DFT results

Crystal & Space group & System & Method & Cell volume per atom [A^3/atom] & observed \\
\hline
Pb$_{3}$Ge$_{7}$ & R3m & - & rev-vdW-DF2 & 30 & - \\
fcc Cu & - & - & r²SCAN & 11 & volume = 11.79 Å³/atom (293 K, diffraction) \\
InAlO$_{3}$ & R32 & - & MACE-MPA-0 (machine-learned potential) & 11 & - \\
CdHgS$_{2}$ & Pmn2$_{1}$ & - & PBE+D3(BJ) & 26 & - \\
KLiH2O2 & Pm & (100)-plane biaxial strain: -1% & SevenNet-l3i5 (machine-learned potential) & 13 & - \\
Ge$_{2}$S$_{3}$Se & P3m1 & - & MACE-MPA-0+D3(BJ) (machine-learned potential) & 20 & - \\
Ga$_{4}$PBi$_{2}$Sb & I$\bar{4}$2m & pressurized to 1.5 GPa & GGA-PBEsol & 27 & - \\
MoB$_{2}$ & P6$_{3}$/mmc & - & GGA-PBEsol & 9 & MoB2 (P6/mmm): volume = 8.14 Å³/atom (diffraction) \\
SnGeBi$_{2}$Sb$_{2}$S$_{8}$ & P2 & - & MACE-MPA-0 (machine-learned potential) & 26 & - \\
SiCO$_{4}$ & P2$_{1}$ & - & SevenNet-0 (machine-learned potential) & 11 & - \\
SiC & Pmm2 & - & r²SCAN & 11 & SiC (R3m): volume = 10.33 Å³/atom (diffraction) \\
rhombohedral Sb & - & - & GGA-PBE & 32 & volume = 30.20 Å³/atom (diffraction) \\
NbMn$_{2}$ Laves phase & - & -1% [11$\bar{2}$0] uniaxial strain & GGA-PBE & 13 & - \\
CsAgF$_{2}$ & R$\bar{3}$m & - & GGA-PBE & 21 & - \\
MnCoPdNi & Pmm2 & - & GGA-PBEsol & 12 & - \\
GaAlNAs & P3m1 & - & LDA & 16 & - \\
Fe$_{2}$CoNi & P4/mmm & +1% (001) biaxial strain & MEAM (force field) & 12 & - \\
SrBa$_{2}$F$_{6}$ & P$\bar{3}$m1 & - & MACE-MPA-0 (machine-learned potential) & 20 & - \\
W2Fe4ZnSn & R-3m & spins ferromagnetic & GGA-PBE & 13 & - \\
Si-I & - & - & r²SCAN & 20 & volume = 20.02 Å³/atom (diffraction) \\
Cd$_{2}$SSe & P4/mmm & - & GGA-PBEsol & 21 & - \\
Bi$_{5}$Sb$_{3}$ & R3m & -1.6% [11$\bar{2}$0] uniaxial strain & r²SCAN & 35 & - \\
BC$_{2}$N & P222$_{1}$ & pressurized to 6 GPa & PET-MAD-S 1.6+D3(BJ) (machine-learned potential) & 6 & - \\
Li6In5Al & P3m1 & at 10 GPa & LDA & 16 & - \\
SnCSi2O8 & Cmmm & - & r²SCAN & 9 & - \\
NaLiC$_{2}$ & C2/c & -1.5% (001) biaxial strain & GGA-PBE & 15 & - \\
In5Sn & C2/m & -1.5% biaxial strain in the (010) plane & GGA-PBEsol & 26 & - \\
YNbO$_{4}$ & P$\bar{4}$m2 & - & optB88-vdW & 12 & YNbO4 (C2/c): volume = 12.22 Å³/atom (diffraction) \\
BiScO3 & R3m & - & GGA-PBEsol & 14 & BiScO3 (C2): volume = 13.73 Å³/atom (diffraction) \\
Li$_{2}$PdP$_{2}$O$_{7}$ & Imma & +0.75% [100] uniaxial strain & PET-OMAD-S (machine-learned potential) & 13 & unstrained Li2PdP2O7 (Imma): volume = 11.42 Å³/atom (diffraction) \\
Ge3SiC2 & P3m1 & at 2 GPa & rVV10 & 16 & - \\
beta-GeTe & - & - & GGA-PBEsol & 26 & volume = 26.81 Å³/atom (diffraction) \\